Calculated properties

CuSiO$_{3}$ [Pmma, #51], -1% biaxial strain parallel to (001); RS-DDH (remark: not the ground state); max. atomic spin moment m$_{s}$: 0.778 μB
monoclinic Ag$_{2}$CO$_{3}$; PBEsol; bulk modulus B: 66 GPa
ordered Cs$_{0.2}$Rb$_{0.8}$Cl [Immm, #71]; TASK (remark: doubtful); hole effective mass (harmonic mean over directions): 1.962 mₑ
SnVS$_{3}$Se [P3m1, #156]; HSEsol; magnetic moment per atom: 0.18 Bohr magnetons per atom
Hf$_{3}$CN$_{2}$ [Immm, #71]; PBEsol; bulk modulus B: 272 GPa
RuAl$_{2}$ [I4/mmm, #139], +2.25% [001] uniaxial strain; r2SCAN; lattice constant a: 3.104 Å; c-axis length: 8.631 Å; mass density: 6.192 g/cm3; ⟨d$_{NN}$⟩: 2.581 Å; min. Al–1NN distance: 2.581 Å; maximum first-shell Al–neighbour separation r$_{max}$: 3.104 Å [experiment: unstrained RuAl2 (Fddd): density = 6.206 g/cm³ (X-ray)]
AgCuF$_{6}$ [P312, #149]; r2SCAN; lowest zone-center optical phonon frequency (negative if imaginary): 137.8 cm⁻¹
chalcopyrite LiInTe$_{2}$ [I$\bar{4}$2d, #122], +2.4% biaxial strain parallel to (110); PET-OMat-S (machine-learned potential); energy relative to the unstrained structure: 5.028 meV/atom; mean in-plane normal stress in the tension-positive convention: 0.984 GPa
Li2SnGeS4 [Cm]; PBEsol; Hill shear modulus: 17.00 GPa; Young's modulus (Voigt–Reuss–Hill average): 42.86 GPa; ν$_{VRH}$: 0.261; aggregate compressional wave velocity V$_{P}$: 3.936 km s⁻¹; transverse sound velocity v$_{t}$ of the polycrystalline aggregate: 2.239 km s⁻¹; Debye characteristic temperature from elastic data: 271.1 K
ordered Sc$_{0.2}$Ga$_{0.8}$N [I$\bar{4}$m2, #119]; SCAN; hole effective mass (harmonic mean over directions): 0.734 mₑ
HfGeO$_{4}$ [Cmmm, #65]; PBEsol; enthalpy of formation: -2.65 eV/atom
Mo2SnN [P63/mmc]; HSE12s; calculated band gap E$_{g}$: 0.00 eV
Mg$_{4}$Au$_{3}$Ga [P4/mmm, #123]; HSE06; calculated band gap E$_{g}$: 0.00 eV
Nb2W [I4/mmm]; HSE06; lowest zone-center optical phonon frequency (negative if imaginary): 175.3 cm⁻¹
B$_{4}$PAs$_{2}$Sb [R3m, #160]; HSE06; calculated band gap E$_{g}$: 1.14 eV
ordered V$_{5}$In$_{0.5}$Ga$_{0.5}$ [C2/m, #12], +2% biaxial strain parallel to (100); r²SCAN+SOC; density of states within about 0.4 eV of the Fermi energy: 0.988 states/eV per atom
CoNi$_{2}$Ga [P4/mmm, #123]; r²SCAN+SOC; density of states within about 0.2 eV of the Fermi energy: 0.587 states/eV per atom; max. atomic spin moment m$_{s}$: 1.778 μB; maximum absolute local orbital moment: 0.077 μB
Pb$_{2}$ZnI$_{6}$ [P$\bar{3}$1m, #162]; r²SCAN+D3(BJ); hole effective mass (harmonic mean over directions): 0.638 mₑ
Ba$_{4}$Hg$_{2}$BiAsSb$_{2}$ [Pm, #6]; PET-OMAD-S (machine-learned potential) (remark: doubtful: the cell and its end members may not have kept one structure); ΔE$_{mix}$ vs. P21/m Ba$_{2}$HgAsSb and P21/m Ba$_{2}$HgBiSb: 10.14 meV/atom
GaBP$_{2}$ [P3m1, #156]; PET-OMAD-S (machine-learned potential); single-crystal elastic constant C44: 59.45 GPa; ν$_{VRH}$: 0.243; hardness (Vickers, empirical estimate): 10.01 GPa; aggregate compressional wave velocity V$_{P}$: 7.156 km s⁻¹; transverse sound velocity v$_{t}$ of the polycrystalline aggregate: 4.169 km s⁻¹; Debye characteristic temperature from elastic data: 552.0 K
YPdMgGe$_{2}$ [I$\bar{4}$m2, #119]; HSE06 (remark: without LO-TO splitting); highest phonon wavenumber at q = 0 (without LO–TO splitting): 311 cm⁻¹
Sr$_{2}$MgS$_{3}$ [P$\bar{3}$m1, #164]; PET-OMat-S (machine-learned potential); lowest zone-center optical phonon frequency (negative if imaginary): 84.44 cm⁻¹
ordered Sn$_{0.5}$Ge$_{0.5}$ [P$\bar{3}$m1, #164], under an applied pressure of 1 GPa; r²SCAN+SOC; atomic volume: 28.5 Å^3/atom
TiVNb$_{2}$N$_{2}$ [Imm2, #44], at the lattice parameters of TiVMo$_{2}$N$_{2}$; r2SCAN; density of states within about 0.2 eV of the Fermi energy: 0.681 states/eV per atom; free-carrier plasma energy averaged over all directions: 3.938 eV; ⟨ρλ⟩ (orientational average): 11.43 10⁻¹⁶ Ω m²
CoAl$_{3}$ [P4/mmm, #123]; HISS; atomic volume: 13.8 Å^3/atom
GaGeSbSe4 [R3m], on the lattice of ScGeSbSe4; r²SCAN+rVV10; lowest zone-center optical phonon frequency (negative if imaginary): 21.54 cm⁻¹
MnP-type PdSi [Pnma, #62], -1.2% biaxial strain parallel to (100); HSE06; density of states within about 0.2 eV of the Fermi energy: 0.202 states/eV per atom; mean in-plane normal stress in the tension-positive convention: -3.837 GPa
rock-salt ScN [Fm-3m], +1.5% uniaxial strain along [111]; LDA; atomic volume: 11.0 Å^3/atom [experiment: unstrained ScN (Fm-3m): volume = 10.94 Å³/atom (diffraction)]
Mg$_{3}$NiO$_{4}$ [Pm$\bar{3}$m, #221], +3% [110] uniaxial strain, lateral dimensions fixed; SCAN+rVV10; calculated band gap E$_{g}$: 2.91 eV
Zr$_{2}$NbMoN$_{4}$ [Pmm2, #25]; PET-OMat-S (machine-learned potential); atomic volume: 11.3 Å^3/atom
MgZn2CdSTe3 [Pm]; rMGGAC; hole effective mass (harmonic mean over directions): 0.391 mₑ
SrPtGa [P6$_{3}$/mmc, #194]; r2SCAN; lattice constant a: 4.320 Å; c-axis length: 8.964 Å; mass density: 8.077 g/cm3; ⟨d$_{NN}$⟩: 2.781 Å